Computed values

vacancy-ordered double perovskite cesium tellurium bromide (space group #225), I dopant on a Br site (I_{Br}), 1-in-24 replacement
functional: r²SCAN
lattice constant a: 11.11 Å
mean distance from the doped site to its nearest neighbour: 2.917 Å
change in volume per atom: 1.174 %

Mg2PN3 (space group Cmc21), Nb substituting for Mg, 1 in 12
functional: HSE
lattice constant a: 9.818 Å
lattice constant b: 5.649 Å
lattice constant c: 4.707 Å
mean distance from the doped site to its 4 nearest neighbours: 2.225 Å
change in volume per atom: 1.230 %

Sr₅As₃ (space group #193)
functional: r²SCAN
lattice constant a: 9.016 Å
lattice constant c: 7.288 Å

TiRuGe (space group #62)
functional: r²SCAN
lattice constant a: 6.087 Å
lattice constant b: 4.011 Å
lattice constant c: 7.417 Å

In3GaSe2S2 (space group Cm), Bi substituting for Se (next to 1 Ga and 2 In), 1 in 6
functional: r²SCAN+D3(BJ)
lattice constant a: 11.35 Å
lattice constant b: 3.874 Å
lattice constant c: 9.904 Å
mean distance from the doped site to its 3 nearest neighbours: 2.912 Å
change in volume per atom: 3.235 %

GeBiTe3 (space group C2/m)
functional: GGA-PBEsol
lattice constant a: 23.48 Å
lattice constant b: 4.180 Å
lattice constant c: 6.109 Å
density: 7.362 g/cm³
mean distance to the nearest neighbour: 2.968 Å
β of the conventional cell: 90.40 °

Sr₇H₁₂Br₂ (space group #174)
functional: r²SCAN
lattice constant a: 10.05 Å
lattice constant c: 4.004 Å

RbCdZrF₇ (space group #63)
functional: r²SCAN
lattice constant a: 6.825 Å
lattice constant b: 11.09 Å
lattice constant c: 8.524 Å
measured: a = 6.78 Å (single crystal, single-crystal X-ray diffraction, on the paper's own axes)

La₂Cu₉Mn₃As₇ (space group #174), Gd dopant on a La site (Gd_{La}) (18-fold site), 1-in-4 replacement
functional: GGA-PBEsol
remark: not the ground state
lattice constant a: 9.700 Å
lattice constant c: 3.961 Å
mean distance from the doped site to its 18 nearest neighbours: 3.184 Å
change in volume per atom: -1.043 %

ScZr₃Ru₄ (space group #166), Nb dopant on a Sc site (Nb_{Sc}), 1-in-4 replacement
functional: r²SCAN
lattice constant a: 4.585 Å
lattice constant c: 22.47 Å
mean distance from the doped site to its 8 nearest neighbours: 2.760 Å
change in volume per atom: -0.163 %

Sr₃Al₂Sn₄ (space group #12), In dopant on an Al site (In_{Al}), 1-in-6 replacement
functional: r²SCAN
lattice constant a: 13.26 Å
lattice constant b: 4.537 Å
lattice constant c: 9.585 Å
mean distance from the doped site to its 4 nearest neighbours: 2.914 Å
change in volume per atom: 1.299 %

MnFe3N4 (space group I-42m)
functional: r²SCAN
lattice constant a: 4.197 Å
lattice constant c: 8.434 Å